Relaxed structures from a DFT study of rutile GeO2 (P42/mnm) with Ta on 2.08% of the Ge sites (7.5×10²⁰ cm⁻³); periodic array of neutral dopants, at the undoped r2SCAN lattice

They can include metastable forms, forms that only their symmetry keeps from distorting, and reference structures, such as a clean host or a free molecule. Many lattices were held, and may come from another functional.

A doped cell (47 Ge, 96 O and 1 Ta atoms, net moment 0.8 μB), relaxed in r2SCAN on the undoped crystal's lattice:
144
Lattice="8.8233 0 8.6103 0 8.8233 8.6103 0 -8.8233 8.6103" pbc="T T T"
Ta 0 0 0
Ge 0 0 2.947
O 1.359 1.359 2.88
Ge 2.212 -2.212 4.315
O 3.549 0.853 4.306
Ge 2.203 2.203 4.314
O 0.853 3.549 4.306
O 0.861 -0.861 4.351
O 1.352 -3.069 5.747
O 3.069 -1.352 5.747
Ge 4.412 0.002 5.738
Ge 0.002 4.412 5.738
Ge 0 0 5.772
O 1.351 1.351 5.753
O 0.86 -5.273 7.173
O 3.555 -3.555 7.171
Ge 2.21 -2.21 7.178
O 0.86 -0.86 7.188
O 5.273 -0.86 7.173
O 3.562 0.859 7.178
Ge 2.208 2.208 7.178
O 0.859 3.562 7.178
O 1.402 -7.421 8.61
O 3.084 -5.739 8.61
Ge 0.001 -4.416 8.61
Ge 4.412 -4.412 8.61
O 1.352 -3.069 8.61
O 5.739 -3.084 8.61
O 3.069 -1.352 8.61
O 7.421 -1.402 8.61
Ge 0 0 8.61
Ge 4.416 -0.001 8.61
O 5.785 1.335 8.61
O 1.352 1.352 8.61
O 3.066 3.066 8.61
Ge -0.001 4.416 8.61
Ge 4.412 4.412 8.61
O 1.335 5.785 8.61
O 0.86 -5.273 10.048
O 3.555 -3.555 10.049
Ge 2.21 -2.21 10.042
O 0.86 -0.86 10.032
O 5.273 -0.86 10.048
O 3.562 0.859 10.042
Ge 2.208 2.208 10.042
O 0.859 3.562 10.042
O 5.267 3.556 10.043
O 3.556 5.267 10.043
Ge 2.239 -6.585 10.063
Ge 6.585 -2.239 10.063
Ge 6.607 2.217 10.064
Ge 2.217 6.607 10.064
O 7.942 0.882 10.167
O 0.882 7.942 10.167
Ge 0 0 11.449
O 3.072 -5.751 11.494
Ge 4.412 -4.412 11.482
O 1.352 -3.069 11.474
O 5.751 -3.072 11.494
O 3.069 -1.352 11.474
O 7.464 -1.359 11.49
Ge 4.412 0.002 11.483
O 1.351 1.351 11.467
O 5.74 1.363 11.497
O 3.064 3.064 11.478
O 7.46 3.084 11.497
Ge 0.002 4.412 11.483
Ge 4.412 4.412 11.484
O 1.363 5.74 11.497
O 5.759 5.759 11.478
O 3.084 7.46 11.497
Ge 6.612 -6.612 12.905
O 5.267 -5.267 12.914
O 3.556 -3.556 12.914
O 7.97 -3.549 12.916
Ge 2.212 -2.212 12.905
Ge 6.62 -2.203 12.924
O 0.861 -0.861 12.87
O 5.274 -0.853 12.916
O 3.549 0.853 12.914
Ge 2.203 2.203 12.906
Ge 6.612 2.212 12.926
O 0.853 3.549 12.914
O 5.267 3.556 12.917
O 3.556 5.267 12.917
O 7.962 0.861 12.961
O 5.74 -7.46 14.334
O 7.46 -5.74 14.334
Ge 4.412 -4.412 14.347
Ge 8.821 -4.412 14.348
O 1.363 -3.084 14.334
O 3.084 -1.363 14.334
Ge 0 0 14.273
Ge 4.411 -0.002 14.348
O 1.359 1.359 14.341
O 3.072 3.072 14.337
Ge 4.412 4.412 14.349
O 5.751 5.751 14.337
O 3.064 -5.759 14.353
O 5.759 -3.064 14.353
O 7.473 -1.351 14.364
O 5.755 1.352 14.357
O 7.471 3.069 14.357
O 7.942 -7.942 15.663
O 0.882 -0.882 15.663
Ge 6.607 -6.607 15.766
O 5.267 -5.267 15.788
O 3.556 -3.556 15.788
O 7.964 -3.562 15.789
Ge 2.217 -2.217 15.766
Ge 6.615 -2.208 15.789
O 5.261 -0.859 15.789
O 3.55 0.86 15.783
O 7.963 0.86 15.798
Ge 2.239 2.239 15.768
Ge 6.613 2.21 15.788
O 5.268 3.555 15.782
O 7.963 5.273 15.783
Ge 6.585 6.585 15.768
O 7.488 -5.785 17.221
O 5.758 -3.066 17.221
O 7.472 -1.352 17.221
O 3.039 -1.335 17.221
Ge 4.408 0.001 17.221
O 5.755 1.352 17.221
O 7.471 3.069 17.221
O 7.963 0.86 18.643
O 7.964 -3.562 18.652
Ge 6.615 -2.208 18.652
O 5.261 -0.859 18.652
O 3.55 0.86 18.658
Ge 6.613 2.21 18.653
O 5.268 3.555 18.659
O 7.963 5.273 18.658
Ge 8.821 -4.412 20.093
O 7.473 -1.351 20.078
Ge 4.411 -0.002 20.093
O 5.755 1.352 20.084
O 7.471 3.069 20.084
O 7.97 -3.549 21.525
Ge 6.62 -2.203 21.517
O 5.274 -0.853 21.525
O 7.962 0.861 21.48
O 7.464 -1.359 22.951
